Computed values

Formula	Symmetry	Case	Functional	Remark	Volume [Å³/atom]	expt.
BiSbS3	R3m, #160	-	PBE+D3(BJ)	-	24.5	-
Al2Ga4P3As3	P3m1, #156	under uniaxial strain of +0.5% in the [11-20] direction	DFT-r2SCAN	-	21.6	-
SnSSe	P3m1	P3m1 order with 10% unlike pairs	PET-OMat-S+D3(BJ) (machine-learned potential)	-	24.1	-
Ta2WTi	C2/m, #12	C2/m atomic arrangement with 44% mixed pairs	DFT-PBE	-	17.3	-
Ta3HfO8	R-3, #148	under 4.5 GPa	DFT-PBE	-	10.7	-
silicon(IV) oxide (SiO2)	P2_13, #198	under uniaxial strain of +2.4% in the [110] direction	BKS (force field)	doubtful	13.5	unstrained SiO2 (P213): volume = 15.29 Å³/atom (diffraction)
tungsten digermanide (WGe2)	I4/mmm, #139	-	PET-MAD-S 1.6 (machine-learned potential)	-	15.0	-
AlInPSb	Pmm2, #25	-	PET-OMat-S (machine-learned potential)	-	28.0	-
CuLaRbO3	Imm2, #44	-	PW91	-	16.0	-
AuAg2Sn	Pmm2	+1.6% biaxial strain in the (010) plane	DFT-PBEsol	-	19.1	-
Ti3ZrSi4	Cmc2_1, #36	(100) in-plane biaxial strain of +3%	DFT-r2SCAN	-	16.1	-
CuPt-ordered In2PAs	R3m	-	DFT-PBEsol	-	26.8	-
SnSi3C4	P-43m, #215	under uniaxial strain of +1.6% in the [111] direction	DFT-PBEsol	-	11.9	-
CaZnSeTe	R3m	-	PET-OMat-S (machine-learned potential)	-	25.8	-
MoTiSnTe6	Cm, #8	-	DFT (LDA)	-	26.4	-
K2NiF4-type CrSr2O4	-	-	DFT-PBEsol	-	12.7	CrSr2O4 (Pna21): volume = 14.80 Å³/atom (diffraction)
ScLuO3	R-3	-	DFT-r2SCAN	-	12.8	-
V2NPO	P2/m, #10	-	PET-OMAD-S (machine-learned potential)	-	14.3	-
hexagonal-diamond germanium	-	(0001) in-plane biaxial strain of +3.6%	SevenNet-l3i5 (machine-learned potential)	-	25.0	unstrained Ge (Fd-3m): volume = 22.64 Å³/atom (298 K, diffraction)
InCdAlO4	R3m, #160	-	SevenNet-0 (machine-learned potential)	-	12.7	-
common salt (NaCl)	-	-	DFT-PBEsol	-	21.9	volume = 22.43 Å³/atom (298 K, diffraction)
3R-moly disulfide	-	-	PET-MAD-S 1.6+D3(BJ) (machine-learned potential)	-	17.8	volume = 17.68 Å³/atom (diffraction)
Mo3WS4Se4	Pm, #6	(001) in-plane biaxial strain of -2%	rev-vdW-DF2	-	18.6	-
palladium(II) selenate (PdSeO4)	C2/c, #15	-	DFT-PBE	-	17.0	-